crystal, symmetry, system, theory, result, experiment
LiAlSiS4, Pnma, -, DFT-r2SCAN, atomic volume 18.0 Å^3/atom, -
Pt₂S₃ (platinum sesquisulfide), #166, -, r²SCAN+rVV10, G-modulus 39 GPa; Young's modulus (Y) 95 GPa, -
NaPd₃Ge₂, #191, (213̄1) face, DFT-r2SCAN, surface energy per unit area 0.97 J/m², -
FeCo₂Si₆, #63, -, DFT-r2SCAN, E_form -0.32 eV/atom, -
MgB₆ (magnesium hexaboride), #62, -, "a learned potential, on a structure that the potential relaxed and DFT didn't", "equilibrium volume V_0 from ML force field relaxation only (no DFT relaxation) 9.66 Å^3/atom; formation energy from a machine-learning potential on its own relaxed structure without DFT relaxation -0.053 eV/atom; MLIP energy above competing phases (MLIP-relaxed structure, no DFT relaxation) 103 meV atom⁻¹", -
LiCaCuSiS₄, #14, -, derived from a symmetry test for piezoelectricity, clamped-film sensing figure of merit 0.0 GV/m, -
YAB (YAB), #155, -, r²SCAN+rVV10, calculated band gap 6.08 eV, optical gap = 7.29 eV (vacuum-ultraviolet transmission cutoff)
rock-salt barium oxide, #225, -, G0W0 from r²SCAN, "calculated direct–fundamental quasiparticle gap difference (G₀W₀, electron–hole interaction neglected) 0.00 eV", -
TiMo₂C₂, #63, (011) face, DFT-r2SCAN, surface energy per unit area 2.59 J/m², -
GaAlO3, P63/mmc, -, DFT-HSE06, atomic volume 9.5 Å^3/atom, -
BC8 silicon, -, (211) face, DFT-r2SCAN, electron work function 4.79 eV, "Si (diamond, Fd-3m): work function = 4.91 eV (p-type, contact potential difference)"
Pb₂NiWO₆ (lead nickel tungstate), #62, -, r²SCAN+U, maximum on-site magnetic moment 1.72 μB; magnetization 0.00 T; energy advantage of parallel spin alignment over the best alternative arrangement -6 meV per magnetic atom, -